{"compound": "AgInTe2", "space_group": "R-3m", "method": "r²SCAN+D4", "density of states within about 0.2 eV of the Fermi level [states/eV per atom]": 0.460, "mean Fermi velocity [10⁵ m/s]": 5.762, "energy relative to the I-42d structure [meV/atom]": 86.73}
{"compound": "Pb2TiSnO6", "space_group": "#87", "method": "mBJ", "electron effective mass [electron masses]": 0.50}
{"compound": "double perovskite cesium silver indium bromide", "method": "PET-OMat-S (machine-learned potential)", "longitudinal speed of sound in a polycrystal [km/s]": 2.711, "transverse speed of sound in a polycrystal [km/s]": 1.360, "elastic Debye temperature [K]": 138.5}
{"compound": "ordered IrGe0.25Si0.75", "space_group": "#6", "method": "DFT-PBE", "density [g/cm³]": 12.96, "mean distance to the nearest neighbour [Å]": 2.440, "lattice constant a [Å]": 5.588, "lattice constant b [Å]": 3.361, "lattice constant c [Å]": 6.314, "β of the conventional cell [°]": 90.09}
{"compound": "fcc gold", "measured": "volume = 16.88 Å³/atom (293 K, diffraction)", "method": "PET-OMAD-S (machine-learned potential)", "volume [Å³ per atom]": 16.9}
{"compound": "Cs2MgS2O6", "space_group": "R-3m", "method": "DFT-PBEsol", "shear modulus (Hill average) [GPa]": 22.33, "Young's modulus (Hill average) [GPa]": 53.44, "elastic constant C11 [GPa]": 114.2, "elastic constant C12 [GPa]": 37.49, "elastic constant C13 [GPa]": 14.64}
{"compound": "monoclinic HfO2", "space_group": "P21/c", "measured": "band gap = 5.8 eV (monoclinic)", "method": "PBE+rVV10L", "calculated band gap [eV]": 3.98}
{"compound": "Mn6IrNi", "space_group": "#123", "method": "MACE-MPA-0 (machine-learned potential)", "lowest optical phonon at the zone centre (negative if imaginary) [cm⁻¹]": 116.5}
{"compound": "GaAlP2", "space_group": "P3m1", "system": "+1.6% uniaxial strain along [0001]", "method": "DFT-PBE", "lattice constant a [Å]": 3.872, "lattice constant c [Å]": 6.484, "density [g/cm³]": 3.130, "mean distance to the nearest neighbour [Å]": 2.384, "shortest distance from P to its first shell of neighbours [Å]": 2.381, "longest distance from P to its first shell of neighbours [Å]": 2.415}
{"compound": "CdCoC2S6", "space_group": "#148", "method": "DFT-PBE", "formation energy [eV per atom]": 0.08}
{"compound": "ordered Cd0.5Zn0.5Se", "space_group": "#156", "system": "ε_[0001] = +1.5%, uniaxial", "method": "GLLB-SC", "hole mass (harmonic mean over directions) [m_e]": 0.299}
{"compound": "KNaCoO2", "space_group": "#66", "method": "DFT (r2SCAN)", "largest spin moment on one atom [μB]": 2.490}
{"compound": "TiS (titanium monosulfide)", "space_group": "#187", "method": "GFN1-xTB (tight binding)", "lowest optical phonon at the zone centre (negative if imaginary) [cm⁻¹]": 242.8}
{"compound": "InS", "space_group": "C2/m", "system": "+0.5% biaxial strain in the (001) plane", "measured": "unstrained InS (orthorhombic, Pnnm): smallest direct gap = 2.58 eV (single crystal, 10 K, optical absorption)", "method": "r²SCAN+rVV10", "calculated smallest direct gap [eV]": 1.869}
{"compound": "ordered Hf0.5Zr0.5O2", "space_group": "#7", "system": "ε_[010] = -2%, uniaxial", "method": "DFT-PBE", "longest distance from Zr to its first shell of neighbours [Å]": 2.290}
{"compound": "B2 CoFe", "measured": "ordered moment = 3.05 μB (ordered CsCl type, for Fe, approximate)", "method": "DFT-PBE", "density of states within about 0.2 eV of the Fermi level [states/eV per atom]": 0.647, "mean Fermi velocity [10⁵ m/s]": 4.163, "spin polarisation near the Fermi level [%]": -52.16, "largest spin moment on one atom [μB]": 2.821}